Calculated properties

formula	space group	system	method	remark	result	lab value
ScPb2BiS6	No. 225	-	PBE	doubtful: it includes the strain energy of another functional's geometry	formation energy per atom -0.29 eV/atom	-
IrCuAl2	No. 123	-	PBEsol	-	elastic-constant Debye temperature T_D 322.1 K	-
SiO2	No. 180	under uniaxial strain of -4.5% in the [1-100] direction, other dimensions fixed	PBE	-	calculated band gap E_g 5.78 eV	unstrained SiO2 (amorphous): band gap 8.9 eV (approximate)
Fe3CoPt4Ni4	No. 25	-	r2SCAN	-	density of states within about 0.4 eV of the Fermi energy 0.639 states/eV per atom; spin polarization P close to the Fermi level -50.59 %; maximum local spin moment 3.376 μ_B	-
TaZrSe2	No. 187	-	PBE	-	volume per atom 21.8 Å³ per atom	-
GaInO3	No. 8	-	PBEsol	-	calculated band gap E_g 1.16 eV	GaInO3 (β-Ga2O3 type, C2/m): band gap 3.3 eV (approximate)
CoPd2Mn	No. 8	-	MACE-MPA-0 (machine-learned potential)	-	shear modulus (VRH average) 53.49 GPa; isotropic Young's modulus in the Voigt–Reuss–Hill (VRH) scheme 142.0 GPa; VRH Poisson's ratio 0.327; v_L (polycrystal) 4.682 km s⁻¹; transverse elastic wave velocity in the polycrystal 2.372 km s⁻¹; elastic-constant Debye temperature T_D 326.4 K	-
HCoSe2	No. 63	-	r2SCAN	-	volume per atom 16.4 Å³ per atom	-
SnSe	-	isolated sheet	HSE06@PBE	-	calculated band gap E_g 0.97 eV	-
GeSi2N4	No. 9	-1% uniaxial strain parallel to [001]	MACE-MPA-0 (machine-learned potential)	-	volume per atom 10.3 Å³ per atom	-
vacancy-ordered double perovskite Cs2PtCl6	-	-	r2SCAN	-	lowest ω_opt(Γ) (< 0 if imaginary) 51.75 cm^-1; average ε_∞ 2.996; directionally averaged long-wavelength refractive index 1.731; Δn (n_e − n_o) 0.000	refractive index 1.757 (on a powder)
hexagonal MoTe2	-	-2% uniaxial strain parallel to [11-20]	r²SCAN+rVV10	-	unit-cell parameter c 14.26 angstrom; ρ 7.627 g cm⁻³; mean NN distance 2.714 angstrom; min. Mo–1NN distance 2.714 angstrom; maximum distance from Mo to its first-shell neighbors 2.729 angstrom; ⟨ε_⊥⟩ 0.422 %	unstrained MoTe2 (2H, P63/mmc): a = 3.518, c = 13.974 Å (literature diffraction data); unstrained MoTe2 (hexagonal, P63/mmc): density 7.7 g/cm³ (298 K)
rock-salt YN	-	-	HSE06	-	calculated minimum direct band gap 1.608 eV	smallest direct gap 1.45 eV (powder, optical absorption edge)
β-InSe	-	biaxially strained by -1.5% in the (0001) plane	r²SCAN+D3(BJ)-ATM	-	orientationally averaged effective hole mass (harmonic average) 0.280 m_e; strain energy 3.668 meV atom⁻¹; mean in-plane stress σ_∥ (positive = tensile) -1.343 GPa	unstrained InSe (γ, R3m): hole mass 0.73 m_e (in the basal plane, photoluminescence)
Co6TiSi2	No. 174	at 9 GPa	PET-OMat-S (machine-learned potential)	-	volume per atom 10.8 Å³ per atom	-
LaZnSbO	No. 129	-	MACE-MPA-0 (machine-learned potential)	-	volume per atom 21.5 Å³ per atom	-